DFT results

When PtSi$_4$ (platinum silicide) in Ccce is calculated with SevenNet-l3i5 (machine-learned potential), the formation enthalpy is -0.1 eV atom⁻¹.
When RbSrRhF$_6$ (rubidium strontium rhodium fluoride) in F$\bar{4}$3m is calculated with PBEsol, the formation enthalpy is -2.6 eV atom⁻¹.
We ran r²SCAN+D3(BJ) on SnPt$_3$Se$_8$ (tin platinum selenide) in C2/m and found that its formation enthalpy is -0.5 eV atom⁻¹.
We ran MACE-MPA-0 (machine-learned potential) on Ag4Zn2SnSiO8 in P1 and found that its formation enthalpy is -1.3 eV atom⁻¹.
When PbSi7C3Ge5 in R3m is calculated with SCAN+rVV10 (remark: doubtful: it includes the strain energy of another functional's geometry), the formation enthalpy is 0.4 eV atom⁻¹.
We ran r²SCAN+rVV10 on Mo$_2$PtSe$_6$ (molybdenum platinum selenide) in C2/m and found that its formation enthalpy is -0.5 eV atom⁻¹.
We ran HSE06 on MgAg$_4$As$_2$ (magnesium silver arsenide) in R$\bar{3}$m (remark: doubtful: it includes the strain energy of another functional's geometry) and found that its formation enthalpy is -0.1 eV atom⁻¹.
When MgPb$_2$SnS$_4$ (magnesium lead tin sulfide) in C2/m is calculated with r²SCAN, the formation enthalpy is -0.8 eV atom⁻¹.
We ran PBEsol on intermetallic LaCdIn in P6$_3$mc and found that its formation enthalpy is -0.5 eV atom⁻¹.
When C$_{10}$H$_{10}$F$_6$BrN$_2$P in C2/m is calculated with r²SCAN+D3(BJ), the formation enthalpy is -0.7 eV atom⁻¹.
We ran rVV10 on Ag2Se3 in R-3m and found that its formation enthalpy is 0.1 eV atom⁻¹.
We ran optB88-vdW on Sr$_2$ZrPbO$_6$ (strontium zirconium lead oxide) in C2/m (remark: doubtful: it includes the strain energy of another functional's geometry) and found that its formation enthalpy is -2.8 eV atom⁻¹.
We ran vdW-DF2 on strontium metaniobate (SrNb$_2$O$_6$) in Pmma (remark: doubtful: it includes the strain energy of another functional's geometry) and found that its formation enthalpy is -3.2 eV atom⁻¹.
We ran WC on Sr2Zn3Ga4Pb in P-4m2 (remark: doubtful: it includes the strain energy of another functional's geometry) and found that its formation enthalpy is -0.3 eV atom⁻¹.
We ran HSE06 on HfTa$_6$P$_4$ (hafnium tantalum phosphide) in P$\bar{6}$m2 and found that its formation enthalpy is -0.9 eV atom⁻¹.
We ran r²SCAN+SOC on intermetallic Mg$_5$In in Amm2 and found that its formation enthalpy is 0.0 eV atom⁻¹.
We ran PBEsol on SrAu2GeS2Se2 in P21212 and found that its formation enthalpy is -0.7 eV atom⁻¹.
We ran r²SCAN+rVV10 on NbWMoSe$_6$ (niobium tungsten molybdenum selenide) in P3m1 and found that its formation enthalpy is -0.8 eV atom⁻¹.
We ran PET-OMat-S (machine-learned potential) on CoPdAs in P4/nmm and found that its formation enthalpy is -0.3 eV atom⁻¹.
We ran GAM on PbCd$_2$SiAs$_4$ in I$\bar{4}$2m (remark: doubtful: it includes the strain energy of another functional's geometry) and found that its formation enthalpy is 0.1 eV atom⁻¹.
When intermetallic MgCo$_2$Pb in P4/mmm is calculated with MACE-MPA-0 (machine-learned potential), the formation enthalpy is 0.3 eV atom⁻¹.
When intermetallic CrPtGa in P3m1 is calculated with PBEsol (remark: doubtful), the formation enthalpy is -0.2 eV atom⁻¹.
When Fe4C3O in R-3m is calculated with HSE06 (remark: doubtful: the cell isn't fully relaxed), the formation enthalpy is 0.4 eV atom⁻¹.
When CdSc2O4 in P-42m is calculated with rSCAN, the formation enthalpy is -2.8 eV atom⁻¹.
When intermetallic Ti$_3$MoCo$_2$Cu$_2$ in P4mm is calculated with OFR2 (remark: doubtful: it includes the strain energy of another functional's geometry), the formation enthalpy is -0.1 eV atom⁻¹.
We ran rMS-RPBEl on V$_2$CoBaAgNaO$_8$ in P3m1 (remark: doubtful: it includes the strain energy of another functional's geometry) and found that its formation enthalpy is -1.9 eV atom⁻¹.
We ran r²SCAN on intermetallic BaCaIr$_3$Rh in R$\bar{3}$m and found that its formation enthalpy is -0.3 eV atom⁻¹.
We ran PET-OMAD-S (machine-learned potential) on Ga4Al3Sb2As5 in R3m and found that its formation enthalpy is -0.3 eV atom⁻¹.
When 1T-titanium disulfide is calculated with r²SCAN+D3(BJ), the formation enthalpy is -1.6 eV atom⁻¹. Experiment gives TiS2 (P-3m1) a formation enthalpy of -407 kJ/mol (powder, thermochemical tables of Kubaschewski et al.).
When intermetallic WMn$_2$ in Fd$\bar{3}$m is calculated with MS2, the formation enthalpy is 0.0 eV atom⁻¹.
When TiVS$_4$ (titanium vanadium sulfide) in P$\bar{3}$m1 is calculated with r²SCAN+D3(BJ)-ATM, the formation enthalpy is -1.3 eV atom⁻¹.
We ran rMS-RPBEl on CBr$_2$S$_4$ in Pna2$_1$ (remark: doubtful: it includes the strain energy of another functional's geometry) and found that its formation enthalpy is 0.2 eV atom⁻¹.